Computed values

| compound | symmetry | case | theory | remark | result | experimental value |
|---|---|---|---|---|---|---|
| beta-cesium chloride | - | - | LDA | - | orientationally averaged electronic relative permittivity εr,∞ 2.638; long-wavelength refractive index n∞ averaged over polarisation directions 1.624; ne − no 0.000 | refractive index 1.534 (rock-salt, at 589 nm, high-temperature phase); CsCl (CsCl type, Pm-3m): electronic permittivity 2.6 (infrared reflectivity oscillator fit) |
| diamond (carbon) | - | - | PBE+D4 | - | orientationally averaged electronic relative permittivity εr,∞ 5.832; long-wavelength refractive index n∞ averaged over polarisation directions 2.415; ne − no 0.000 | electronic permittivity 5.66 (diamond), refractive index 2.42 (diamond, average index); C (graphite, P63/mmc): size of the birefringence 0.5 (single crystal) |
| In2GaAlN4 | Cm | - | PBE | doubtful | orientationally averaged electronic relative permittivity εr,∞ 7.413; long-wavelength refractive index n∞ averaged over polarisation directions 2.723 | - |
| ordered Mg0.25Zn0.75O | #156 | (0001) plane strained biaxially by -2% | PBEsol | doubtful | orientationally averaged electronic relative permittivity εr,∞ 4.472 | - |
| MgO | Fm-3m | +1.2% biaxial strain in the (111) plane | PBE | - | orientationally averaged electronic relative permittivity εr,∞ 3.192; long-wavelength refractive index n∞ averaged over polarisation directions 1.787; ne − no -0.006 | unstrained MgO (Fm-3m): electronic permittivity 3.01; unstrained MgO (fcc, Fm-3m): refractive index 1.736 (at 589 nm) |
| h-ScN | P63/mmc | - | LDA | doubtful | orientationally averaged electronic relative permittivity εr,∞ 8.632; long-wavelength refractive index n∞ averaged over polarisation directions 2.938 | ScN (Fm-3m): electronic permittivity 8.3 (film, spectroscopic ellipsometry), refractive index 2.46 |
| titanium orthosilicate | #65 | (001) plane strained biaxially by -0.75% | PBEsol | doubtful | orientationally averaged electronic relative permittivity εr,∞ 5.713 | - |
| aluminum nitride | #216 | - | PBEsol | - | orientationally averaged electronic relative permittivity εr,∞ 4.652; long-wavelength refractive index n∞ averaged over polarisation directions 2.157; ne − no 0.000 | electronic permittivity 4.2 (zinc blende); AlN (P63mc): refractive index 2.19 (at 589 nm) |
| GaSc3N4 | Pmm2 | at 4 GPa | PBE | - | orientationally averaged electronic relative permittivity εr,∞ 7.519; long-wavelength refractive index n∞ averaged over polarisation directions 2.742 | - |
| tetragonal lead titanate | #99 | - | LDA | - | orientationally averaged electronic relative permittivity εr,∞ 7.167 | electronic permittivity 7 (300 K) |
| YAgTe2 | #113 | uniaxially strained by -1% along [110] | PBEsol | doubtful | orientationally averaged electronic relative permittivity εr,∞ 12.20; long-wavelength refractive index n∞ averaged over polarisation directions 3.493 | - |
| cesium bismuthide | #225 | at 2 GPa | PBE | doubtful | orientationally averaged electronic relative permittivity εr,∞ 9.267; long-wavelength refractive index n∞ averaged over polarisation directions 3.044 | - |